DFT results

Formula  Symmetry  Case  Functional  Result  expt.
Sr2SiS4  No. 62  -  r2SCANh  computed band gap 4.12 eV  Sr2SiS4 (monoclinic P21/m): band gap = 4.35 eV (powder, diffuse reflectance)
KAl(SO4)2 (aluminum potassium sulfate)  No. 147  -  DFT (r2SCAN)  net moment 0.00 μB/atom  -
Mn2FeSi  F-43m  no spin  DFT (r2SCAN)  volume 10.4 Å³/atom  -
LiAuF4 (lithium tetrafluoroaurate)  No. 12  -  the Bethe-Salpeter equation (on r2SCAN's bands)  binding energy of the lowest singlet exciton by the Bethe-Salpeter equation 3.739 eV; height of the lowest singlet exciton above the lowest triplet 476.4 meV  -
BaAgTeF  No. 129  -  r2SCAN+rVV10  energy of formation -2.21 eV/atom  -
NaAgO2  No. 12  -  r2SCAN+rVV10  density 5.36 g/cm³; energy above competing phases 28 meV/atom; cohesive energy 3.32 eV/atom  -
SrLaMnWO6  No. 82  -  a test of r2SCAN+U's magnetic order (no splitting calculated)  mean altermagnetic splitting in HSE06 0.000 eV  -
AgTe3  No. 229  -  rev-vdW-DF2  energy of formation 0.00 eV/atom  -
V3B2C2  No. 166  -  DFT-PBE  net moment 0.00 μB/atom  -
GeP2 (germanium diphosphide)  No. 36  -  DFT (r2SCAN)  density 3.15 g/cm³; cohesive energy 3.56 eV/atom  -
PbHgF4  No. 70  -  optB86b-vdW  energy above competing phases 5 meV/atom  -
CaMgPH  No. 129  -  DFT-PBE  volume 17.6 Å³/atom  -